Calculated properties

rutile O2Sn [P4_2/mnm, no. 136]
functional: PET-OMat-S (machine-learned potential)
C11: -76.63 GPa
C12: 423.8 GPa
C13: 126.8 GPa
C33: 370.6 GPa
C44: 85.84 GPa
experiment: C11 = 261.7 GPa (cassiterite (rutile structure), 298 K), C12 = 177.2 GPa (cassiterite (rutile structure), 298 K), C13 = 155.5 GPa (single crystal), C33 = 449 GPa (single crystal, ultrasonic pulse superposition), C44 = 103.7 GPa (single crystal)

B2 AgLi
functional: DFT-PBE
formation enthalpy: -0.23 eV atom⁻¹

Co-Pt-Ni compound CoPt2Ni [Pmmm, no. 47]
functional: DFT (LDA)
magnetic moment: 0.72 μB/atom

SnS2 (tin sulfide), atomically thin sheet
functional: DFT-PBE
valence band maximum below the vacuum level: 6.76 eV

ZrSeTe, sheet
functional: DFT (LDA)
remark: doubtful
valence band maximum below the vacuum level: 5.69 eV

TaNb5C6 (tantalum niobium carbide) [P-62m, no. 189]
functional: rSCAN
calculated bandgap: 0.00 eV

CCrFeN [P3m1, no. 156], 2/2 superlattice
functional: PET-OMat-S (machine-learned potential)
V/N: 9.6 Å³ per atom

Zr2AlAsTe2 [P-4m2]
functional: DFT-PBE
electronic density of states near the Fermi level (within about 0.4 eV): 0.220 states/eV per atom

WSe2 (tungsten selenide), atomically thin sheet, parallel bilayer, Se-on-W stacking
functional: HSE06@PBE
remark: doubtful: the step to a band edge, which was taken from another method's bands, may not hold here
valence band maximum below the vacuum level: 5.21 eV

SeTeW, atomically thin sheet
functional: vdW-DF
remark: doubtful: it includes the strain energy of another functional's geometry
formation enthalpy: 0.00 eV atom⁻¹

CaO6ReScSr [F-43m, no. 216], 1/1 superlattice
functional: DFT-PBEsol
electronic density of states near the Fermi level (within about 0.4 eV): 0.386 states/eV per atom

ordered ZnSe0.5Te0.5 [P3m1, no. 156]
functional: PET-OMat-S (machine-learned potential)
Hill-averaged shear modulus GH: 22.56 GPa
Young's modulus (Voigt–Reuss–Hill average): 58.28 GPa
C11: 79.10 GPa
C12: 35.64 GPa
C13: 23.86 GPa
C33: 94.58 GPa

CsAgO (cesium silver oxide) [Cmcm, no. 63]
functional: r²SCAN+D3(BJ)
V/N: 29.4 Å³ per atom
experiment: CsAgO (I4/m): volume = 27.01 Å³/atom (diffraction)

NiBr2, sheet, two layers, turned 180°, Br over a deeper Br
functional: DFT-PBE
conduction band minimum below the vacuum level: 5.17 eV

InGaTe2, sheet, two layers, turned 180°, Te over Ga
functional: PBE+D3(BJ)
unit-cell edge length a: 4.181 Å
average nearest-neighbour interatomic distance: 2.691 Å
thickness excluding van der Waals radii: 13.90 Å
center-to-center interlayer distance: 8.582 Å

CsTlCl3 (cesium thallium chloride) [Fm-3m, no. 225]
functional: HSEsol
calculated bandgap: 1.67 eV
experiment: CsTlCl3 (perovskite): optical gap = 2.5 eV (approximate value)

CaMg2Sb2 (calcium magnesium antimonide) [P-3m1, no. 164]
functional: DFT-r2SCAN
formation enthalpy: -0.88 eV atom⁻¹

GeSb2Te4, sheet, two layers, turned 180°, Te over Te
functional: DFT (LDA)
remark: doubtful: the gap is so narrow that the bands may be crossed or inverted
calculated bandgap: 0.02 eV

CdI2, sheet
functional: DFT-PBE
calculated bandgap: 2.45 eV

ZrNBr, sheet
functional: PBE+D3(BJ)
valence band maximum below the vacuum level: 6.27 eV

HfZrNb2Se8 (hafnium zirconium niobium selenide) [P2/m, no. 10]
functional: r²SCAN+D3(BJ)
electronic density of states near the Fermi level (within about 0.4 eV): 0.435 states/eV per atom

NaBiTe2 [P3m1]
functional: DFT-r2SCAN
V/N: 41.2 Å³ per atom

CdHgZn2S2Se2 [P3m1], 2 + 2 superlattice
functional: DFT-PBEsol
V/N: 23.7 Å³ per atom

rutile NbO2 [P4_2/mnm, no. 136]
functional: DFT-PBEsol
formation enthalpy: -2.65 eV atom⁻¹
experiment: formation enthalpy = -797 kJ/mol (rutile type)